DFT results

tetragonal SrZn2Ag(110) surface [P4/mmm, #123], 12.1 Å film; SevenNet-l3i5 (machine-learned potential); surface energy 0.26 J m-2
cubic perovskite potassium manganese fluoride [Pm-3m, #221], Al incorporated on the Mn sublattice (Al_Mn), 1 in 8; DFT (PBEsol) (remark: doubtful: the moment doesn't fit the electron count, so bands are partly filled on this k-mesh); net magnetic moment of the simulation cell (spin only) 4.519 μ_B; max. atomic spin moment m_s 4.369 μ_B
monoclinic lanthanum tantalate, neutral O vacancy defect (Vac_O) (site 3 of 4), 24-atom cell; r2SCAN meta-GGA; theoretical widest gap in the density of states around E_F 2.692 eV; theoretical ε(lowest unoccupied) − ε(highest occupied) 0.583 eV
delafossite CuRhO2 [R-3m, #166]; r2SCAN meta-GGA; atomic volume 11.8 Å³/atom [measured: volume 11.71 Å³/atom (diffraction)]
anti-NiAs-type niobium nitride(11-20) surface, 9.0 Å film; DFT (PBEsol); theoretical VBM–CBM gap 0.00 eV [measured: bulk NbN (phase not stated): band gap 0 eV (a metal, no gap)]
orthorhombic RbKAg8Te3Se3 [Pmm2, #25]; r2SCAN meta-GGA; theoretical VBM–CBM gap 0.00 eV
Ga2NP [P3m1], (11-20) surface, 3.5 Å film; DFT (PBEsol); surface energy 0.39 J m-2
bcc chromium, substitutional Fe impurity (Fe_Cr), 1 in 32; DFT (PBE) (remark: doubtful); ΔV_atom/V_atom -0.108 %
hexagonal TaCrC2(11-20) surface [P-6m2, #187], 7.2 Å film; DFT (PBE) (remark: doubtful); electronic density of states near the Fermi level (within about 0.2 eV) 0.977 states/eV per atom
orthorhombic Ta2VW3(010) surface [Cmmm, #65], 6.8 Å film; DFT (PBEsol); E_vac − E_F 4.91 eV
trigonal GeSi2 [P3m1, #156], neutral Li interstitial (Li_i), 24-atom cell; DFT-LDA; theoretical widest gap in the density of states around E_F 0.534 eV; theoretical ε(lowest unoccupied) − ε(highest occupied) 0.000 eV
AlB2-type manganese diboride, Fe incorporated on the Mn sublattice (Fe_Mn), 1 in 8; DFT (PBE); electronic density of states near the Fermi level (within about 0.4 eV) 0.298 states/eV per atom; spin polarization around the Fermi energy 13.55 %; net magnetic moment of the simulation cell (spin only) 0.736 μ_B; max. atomic spin moment m_s 2.358 μ_B
Co (cobalt), (110)-oriented film, about 9 Å thick, with Cu for the outermost Co; DFT (PBEsol); mean nearest-neighbour distance 2.428 Å; thickness d from the bottommost to the topmost atom 7.384 Å; nearest-neighbour separation between a substitutional atom and the host film 2.473 Å
cubic ceria, P incorporated on the O sublattice (P_O), 1 in 16; DFT (PBEsol); theoretical widest gap in the density of states around E_F 0.873 eV; theoretical ε(lowest unoccupied) − ε(highest occupied) 0.000 eV [measured: undoped CeO2 (Fm-3m): band gap 3.19 eV]
spinel magnesium indium oxide [Fd-3m, #227]; r2SCAN+D4; harmonic average of the effective mass of holes over crystal directions 1.420 m_e
C40 niobium disilicide(0001) surface, 6.6 Å film; DFT (PBE); electronic density of states near the Fermi level (within about 0.2 eV) 0.896 states/eV per atom